Simulation summary

[HSE] chalcopyrite-type CuPN2: cell volume per atom = 10 A^3/atom
[r²SCAN+rVV10] KCaCl3 (potassium calcium chloride) [Pnma, no. 62]: formation energy from the elements = -2.6 eV atom⁻¹; vs measured: formation enthalpy -1244.3 kJ/mol (orthorhombic, 298 K)
[an optimally tuned hybrid with spin-orbit coupling] Bi4Si3O12 [I-43d]: calculated energy gap = 5.5 eV; vs measured: optical gap 4.35 eV (single crystal, transmission cut-off wavelength)
[r²SCAN] half-Heusler yttrium platinum antimonide: bulk elastic modulus = 108 GPa
[GGA-PBEsol] Ti2ZnIn [P4/mmm], (211) surface: E_surf = 1.8 J m-2
[G0W0 with spin-orbit coupling] Ca3Hf2O7 [Ccce, no. 68]: calculated energy gap = 6.2 eV
[r²SCAN] Y2Pd12Ge7(02-21) surface [P-3, no. 147]: E_surf = 1.3 J m-2
[r²SCAN+rVV10] Cu2InGaS4 [I-4, no. 82]: ρ = 4.65 g/cm^3, formation energy with respect to competing phases = 4 meV per atom, atomisation energy per atom = 3.95 eV atom⁻¹
[AFQMC on cohesion (with the RPA's size correction)] ZnIn2SiN4 [I-42m, no. 121]: AFQMC atomization energy per atom = 4.322 eV atom⁻¹, relative correlation contribution to the cohesive energy = 49 %
[the RPA on a reaction (on r²SCAN's orbitals)] wolframite-type scandium tantalate [P2/c, no. 13]: RPA average voltage vs. Li down to 0.05 V = 0.94 V
[r²SCAN] NiP3 (nickel triphosphide) [Im-3, no. 204], (310)-oriented surface, no spin: workfunction = 5.1 eV
[r²SCAN+DMFT at 600 K] O'3-sodium nickel oxide [C2/m, no. 12]: fractional character of one magnetic ion type at the poorer band-gap edge from DMFT = 54 %